Calculated properties

Within DFT (PBEsol), Hf4CN (space group I-4m2, tetragonal) is found to have a formation energy per atom of -1.04 eV per atom.
Si6GeCSn4 (space group Pm) (1 + 1 superlattice) was studied in MACE-MPA-0 (machine-learned potential) (remark: doubtful: it relaxed to a cell whose proportions differ from the given one's by over 8%), where its Hill-averaged shear modulus GH equals 22.56 GPa, its aggregate Young's modulus Y (VRH) equals 59.75 GPa, its Poisson's ratio from the Hill-averaged bulk and shear moduli equals 0.324, its polycrystalline longitudinal sound velocity equals 4.389 km s⁻¹, its polycrystalline shear wave velocity equals 2.237 km s⁻¹ and its θD from the mean sound velocity equals 264.9 K.
A 2D form of MoS2 was studied in MS2 (remark: doubtful: it includes the strain energy of another functional's geometry), where its formation energy per atom equals -0.89 eV per atom.
Within HSE03, a 2D form of SnSSe (double layer, interlayer rotation 180°, S–S eclipsed across the interface) is found to have a calculated E_gap of 1.17 eV.
ordered In0.5Ga0.25Al0.25As (space group Pm, monoclinic) was studied in r²SCAN+D3(BJ) (remark: doubtful: it includes the strain energy of another functional's geometry), where its formation energy per atom equals -0.40 eV per atom.
Within DFT (PBE), Al2ScYN4 (space group Cm, monoclinic) is found to have a formation energy per atom of -1.31 eV per atom.
PdBrCl (space group P2/c, monoclinic) (2:2 superlattice) was studied in GLLB-SC, where its direction-averaged hole mass mh (harmonic mean) equals 2.246 m₀.
InBAl2Sb2AsP (space group Pm, monoclinic) (2:2 superlattice) was studied in DFT (PBEsol), where its average nearest-neighbor distance around P (CN = 4) equals 2.389 angstrom and its average nearest-neighbor distance around As (CN = 4) equals 2.466 angstrom.
Within RPBE, ordered TiNiSi0.5Ge0.5 (space group R3m, rhombohedral) (1:1 superlattice) is found to have a calculated E_gap of 0.74 eV.
Within DFT (PBE), ZnCd2Pt (space group Pmm2, orthorhombic) is found to have a formation energy per atom of -0.18 eV per atom.
wurtzite AlSb (space group P63mc) was studied in PET-OMat-S (machine-learned potential), where its mean atomic volume equals 30.2 Å3/atom. Experiment gives AlSb (F-43m) a volume of 28.86 Å³/atom (diffraction).
Within HSE06 hybrid DFT, a 2D form of MoSe2 is found to have an IP of 5.73 eV.
ordered HfMo0.5W0.5N2 (space group P-6m2, hexagonal) (2:2 superlattice) was studied in PET-MAD-S 1.6 (machine-learned potential), where its formation energy per atom equals -1.02 eV per atom.
Within DFT-LDA, a sheet of VTe2 is found to have an E_vac − EF of 5.21 eV.
Within r2SCAN meta-GGA, Ta3AsP2 (space group Imm2, orthorhombic) is found to have a density of states within about 0.4 eV of the Fermi energy of 0.167 states/eV per atom.
Within r2SCAN meta-GGA, VScSi2 (space group Pmn2_1, orthorhombic) (remark: doubtful: it includes the strain energy of another functional's geometry) is found to have a formation energy per atom of -0.63 eV per atom.